Computed values

Crystal & Symmetry & Case & Method & Remark & Result & lab value \\
\hline
Pb$_2$TiSnO$_6$ & P4/mmm, #123 & - & MACE-MPA-0 (machine-learned potential) & - & Hill shear modulus 80.81 GPa; VRH-averaged elastic modulus E 207.7 GPa; elastic modulus C$_{11}$ 274.2 GPa; elastic modulus C$_{12}$ 109.3 GPa; elastic modulus C$_{13}$ 106.2 GPa; elastic modulus C$_{33}$ 259.2 GPa & - \\
monoclinic HfO2 & P21/c & +3% biaxial strain in the (001) plane & PET-OMat-S (machine-learned potential) & - & energy relative to the unstrained structure 24.73 meV/atom; half-trace of the in-plane stress tensor (compression negative) 10.93 GPa & - \\
CoNiGeSi & Pmn2$_1$, #31 & - & PBEsol & - & formation energy -0.5 eV atom⁻¹ & - \\
GeSn2N4 & P21/m & +2% biaxial strain in the (001) plane & PBE & doubtful: the gap is so narrow that the bands may be inverted & harmonic average of the effective mass of holes over crystal directions 2.215 mₑ & - \\
CsRbPtI$_6$ & F-43m, #216 & (111) in-plane biaxial strain of -2.4% & r2SCAN & - & cell parameter a 11.34 angstrom; calculated density 5.351 g cm⁻³; average nearest-neighbor distance 2.975 angstrom; shortest Pt nearest-neighbour distance 2.693 angstrom; d$_{max}$ from Pt to its first coordination shell 2.693 angstrom; out-of-plane strain ε$_⊥$ for the (111) orientation 1.377 % & - \\
KSbS$_2$ & R-3m, #166 & - & PET-MAD-S 1.6+D3(BJ) (machine-learned potential) & - & elastic modulus C$_{44}$ 30.22 GPa & - \\
TaInS$_2$ & P6$_3$/mmc, #194 & - & r2SCAN & - & V/N 21 Å³ per atom & - \\
ordered Hf$_{0.5}$Zr$_{0.5}$N & P-6m2, #187 & - & PBE & - & calculated band gap 0.0 eV & - \\
Mg$_2$ZrGeO$_6$ & R3, #146 & - & SevenNet-0 (machine-learned potential) & - & lowest optical-branch frequency at the BZ center (negative for an imaginary mode) 156.8 1/cm & - \\
GaGeSbSe$_4$ & I-4m2, #119 & - & MACE-MPA-0 (machine-learned potential) & - & formation energy -0.2 eV atom⁻¹ & - \\
TaCo6Ge6 & P6/mmm & -2% uniaxial strain along [1-100] & MACE-MPA-0 (machine-learned potential) & - & energy relative to the unstrained structure 3.779 meV/atom; applied uniaxial stress (σ > 0 for tension) -4.699 GPa & - \\
alpha-Ti & P63/mmc & - & optB88-vdW & - & Debye characteristic temperature from elastic data 393.5 K & Debye temperature 420 K (compiled low-temperature limit) \\
magnesite (magnesium carbonate) & - & - & PBE & - & cell parameter a 4.685 angstrom; unit-cell edge length c 15.18 angstrom; calculated density 2.912 g cm⁻³; average nearest-neighbor distance 1.463 angstrom; shortest C nearest-neighbour distance 1.297 angstrom; d$_{max}$ from C to its first coordination shell 1.297 angstrom & a = 4.633, c = 15.016 Å (magnesite, synthetic), density 3.05 g/cm³ (magnesite, approximate, natural mineral) \\
NaLiSn4As4 & P2/m & +0.8% biaxial strain in the (001) plane & r2SCAN & - & DOS near E$_F$ (about ±0.2 eV) 0.289 states/eV per atom; energy relative to the unstrained structure 1.186 meV/atom; half-trace of the in-plane stress tensor (compression negative) 0.862 GPa & - \\
ordered Mg$_{0.5}$Cd$_{0.5}$I$_{1.25}$Cl$_{0.75}$ & - & 2D sheet, biaxially strained in plane by +4% & LAK & - & ionization potential 6.6 eV & - \\
MgPbSSe & R3m, #160 & - & PET-OMat-S (machine-learned potential) & - & V/N 24 Å³ per atom & - \\
γ-gallium selenide & - & (0001) in-plane biaxial strain of -0.75% & PBE+D3(BJ) & - & V/N 24 Å³ per atom & unstrained GaSe (P63/mmc): volume 24.13 Å³/atom (diffraction) \\
chalcopyrite copper indium diselenide & - & (001) in-plane biaxial strain of +2% & SevenNet-l3i5 (machine-learned potential) & - & V/N 26 Å³ per atom & unstrained CuInSe2 (I-42d): volume 24.30 Å³/atom (293 K, diffraction) \\
TiTaCo6 & P4/mmm & - & PBE & - & net magnetization 0.5 μB/atom & - \\
titanium orthosilicate & Cmmm, #65 & (010) in-plane biaxial strain of +1.5% & rigid-ion Morse (force field) & - & energy relative to the unstrained structure 8.282 meV/atom; half-trace of the in-plane stress tensor (compression negative) 9.178 GPa & - \\
NbWSSe$_3$ & P3m1, #156 & (0001) in-plane biaxial strain of -3% & PBE+D3(BJ) & - & DOS near E$_F$ (about ±0.2 eV) 0.551 states/eV per atom; energy relative to the unstrained structure 26.79 meV/atom; half-trace of the in-plane stress tensor (compression negative) -7.327 GPa & - \\
BiTaSe$_4$ & C2/c, #15 & - & PET-MAD-S 1.6 (machine-learned potential) & doubtful: it relaxed to a cell whose proportions differ from the given one's by over 8% & lowest optical-branch frequency at the BZ center (negative for an imaginary mode) 31.28 1/cm & - \\
ordered SrZr$_{0.5}$Hf$_{0.5}$O$_3$ & P4/mmm, #123 & - & PBE & - & calculated density 6.253 g cm⁻³; average nearest-neighbor distance 2.245 angstrom; cell parameter a 4.156 angstrom; unit-cell edge length c 8.315 angstrom; mean Hf-site bond distance (CN = 6) 2.074 angstrom & - \\
Sn5Ge3O8 & Imm2 & +2.25% biaxial strain in the (001) plane, other dimensions held & rVV10 & - & calculated min. direct gap 1.260 eV & - \\
wurtzite HgSe & P63mc & - & revPBE+D3 & - & calculated band gap 0.0 eV & HgSe (F-43m): band gap 0.0 eV (zero-gap material) \\
Na$_3$AgMnO$_3$ & Cc, #9 & - & PBE+U & - & net magnetization 0.0 μB/atom & - \\
monoclinic Al$_{3}$BiO$_{6}$ & Cm, monoclinic & - & MACE-MPA-0+D3(BJ) (machine-learned potential) & - & formation energy -2.5 eV atom⁻¹ & - \\
Sn2GeSiO8 & P3m1 & - & PBEsol & - & formation energy -1.6 eV atom⁻¹ & - \\
In$_2$AsBi & P-4m2, #115 & - & r2SCAN & - & V/N 26 Å³ per atom & - \\
ordered W$_{0.5}$Mo$_{0.5}$S$_{1.5}$Se$_{0.5}$ & P3m1, #156 & - & PET-OMat-S+D3(BJ) (machine-learned potential) & - & V/N 18 Å³ per atom & - \\
BaSrHf2O6 & P4/mmm & +1% biaxial strain in the (001) plane & PBEsol & doubtful & harmonic average of the effective mass of holes over crystal directions 1.261 mₑ & - \\
ordered Sn$_{1.5}$Ge$_{1.5}$N$_4$ & Pm, #6 & (001) in-plane biaxial strain of -3%, no out-of-plane cell relaxation & PBEsol & - & average nearest-neighbor distance 1.875 angstrom; shortest Ge nearest-neighbour distance 1.802 angstrom; d$_{max}$ from Ge to its first coordination shell 1.874 angstrom & - \\